{"formula": "InMg2AgO4", "sg": "I-42m, tetragonal", "xc": "DFT-HSE06", "theoretical energy band gap [eV]": 1.98}
{"formula": "MoWS4", "sg": "P-6m2, hexagonal", "case": "under biaxial strain of +1.5% in the (0001) plane", "xc": "r²SCAN+D3(BJ)", "strain perpendicular to the (0001) plane [%]": -0.529}
{"formula": "Sn2GePb7", "sg": "R3m, rhombohedral", "xc": "DFT-r2SCAN", "remark": "doubtful: it includes the strain energy of another functional's geometry", "enthalpy of formation [eV atom⁻¹]": 0.18}
{"formula": "VGe2 (vanadium digermanide)", "sg": "I4/mmm, tetragonal", "xc": "AM05", "remark": "without LO-TO splitting", "ω_max(Γ) [1/cm]": 248}
{"formula": "Zr2Si", "sg": "I4/mcm", "experimental value": "resistivity 49.4 μΩ cm (tetragonal)", "xc": "DFT-r2SCAN", "phonon contribution to the basal-plane electrical resistivity at 300 K [μΩ·cm]": 31.02, "c-axis ρe-ph at 300 K [μΩ·cm]": 11.91, "electron mean free path at 300 K [nm]": 10.18}
{"formula": "Hf2Si (dihafnium silicide)", "sg": "I4/mcm, tetragonal", "case": "-2% [110] uniaxial strain", "xc": "DFT-r2SCAN", "D(E) averaged from about 0.2 eV below to about 0.2 eV above EF [states/eV per atom]": 0.366, "total energy per atom referenced to zero strain [meV/atom]": 5.866, "uniaxial stress (tension positive) [GPa]": -5.052}
{"formula": "V2LaSi2C", "sg": "P4/mmm, tetragonal", "xc": "DFT-PBEsol", "cell volume per atom [Å³ per atom]": 15.0}
{"formula": "Zn3STe2", "sg": "Cmc2_1, orthorhombic", "xc": "DFT-r2SCAN", "calculated density [g/cc]": 5.300, "average distance from each atom to its closest neighbor [Å]": 2.447, "unit-cell parameter a [Å]": 12.44, "b-axis length [Å]": 7.155, "length of lattice vector c [Å]": 6.804, "average Zn-site bond length (4 nearest neighbors) [Å]": 2.548}
{"formula": "wurtzite magnesium oxide", "sg": "P6_3mc, hexagonal", "experimental value": "MgO (Fm-3m): volume 9.31 Å³/atom (296 K, diffraction)", "xc": "DFT-PBEsol", "cell volume per atom [Å³ per atom]": 11.9}
{"formula": "Al3PtRu2", "sg": "Cmmm, orthorhombic", "case": "at 3 GPa", "xc": "DFT-PBEsol", "theoretical energy band gap [eV]": 0.00}
{"formula": "SnInCu", "sg": "P4_2/mmc, tetragonal", "xc": "PET-OMat-S (machine-learned potential)", "bulk modulus K [GPa]": 57}
{"formula": "AgLuMg2", "sg": "F-43m, cubic", "xc": "optPBE-vdW", "C44 [GPa]": 38.33, "Poisson's ratio (Voigt–Reuss–Hill average)": 0.326, "longitudinal sound velocity vl (polycrystalline) [km/s]": 3.571, "aggregate shear-wave velocity VS [km/s]": 1.816, "Debye temperature from elastic constants [K]": 217.1}
{"formula": "MgPt2Sn", "sg": "I4/mmm", "xc": "MACE-MPA-0 (machine-learned potential)", "remark": "doubtful: it relaxed to a cell whose proportions differ from the given one's by over 8%", "bulk modulus K [GPa]": 122}
{"formula": "V2MgBr6", "sg": "C2/m, monoclinic", "case": "at the lattice parameters of MgV2Cl6", "xc": "r²SCAN+D3(BJ)", "lowest zone-centre optic mode frequency (negative when imaginary) [1/cm]": 68.26}
{"formula": "AgBa2P", "sg": "R3m, rhombohedral", "xc": "PET-OMat-S (machine-learned potential)", "C44 [GPa]": 11.56, "Poisson's ratio (Voigt–Reuss–Hill average)": 0.261, "longitudinal sound velocity vl (polycrystalline) [km/s]": 2.949, "aggregate shear-wave velocity VS [km/s]": 1.677, "Debye temperature from elastic constants [K]": 162.8}
{"formula": "WTaS3Te", "sg": "P3m1, trigonal", "case": "ε = +3% along [1-100], all other strain components zero", "xc": "rVV10", "remark": "without LO-TO splitting", "ω_max(Γ) [1/cm]": 371}
{"formula": "In2Ga4PAs5", "sg": "Pmm2", "xc": "DFT-PBEsol", "lowest zone-centre optic mode frequency (negative when imaginary) [1/cm]": 46.96}
{"formula": "Mn4STe3", "sg": "R3m", "xc": "DFT-r2SCAN", "remark": "not the ground state", "calculated density [g/cc]": 4.434, "average distance from each atom to its closest neighbor [Å]": 2.634, "unit-cell parameter a [Å]": 4.368, "length of lattice vector c [Å]": 43.15, "average Mn-site bond length (4 nearest neighbors) [Å]": 2.688}
{"formula": "NiSrSeO6", "sg": "P312, trigonal", "case": "at 2 GPa", "xc": "DFT-PBEsol", "theoretical lowest direct band-gap energy E_dir [eV]": 1.125}
{"formula": "TiCs2Se3", "sg": "Cmcm, orthorhombic", "xc": "MACE-MPA-0+D3(BJ) (machine-learned potential)", "cell volume per atom [Å³ per atom]": 34.4}
{"formula": "Ca3S2BrCl", "sg": "Cm", "xc": "r²SCAN-L", "remark": "doubtful: it includes the strain energy of another functional's geometry", "enthalpy of formation [eV atom⁻¹]": -2.37}
{"formula": "VHfI6", "sg": "C2/m, monoclinic", "case": "+1.5% equibiaxial strain in (0001), other strain components zero", "xc": "HSE06+D3(BJ)", "theoretical energy band gap [eV]": 2.44}
{"formula": "Hg4AuZr", "sg": "P6/mmm, hexagonal", "xc": "DFT-HSE06", "theoretical energy band gap [eV]": 0.00}
{"formula": "Al2GaN3", "sg": "P3m1, trigonal", "case": "at 3 GPa", "experimental value": "Al2GaN3 (alloy, P63mc): band gap 4.87 eV (film, optical transmittance and reflectance)", "xc": "DFT-HSE06", "theoretical energy band gap [eV]": 4.28}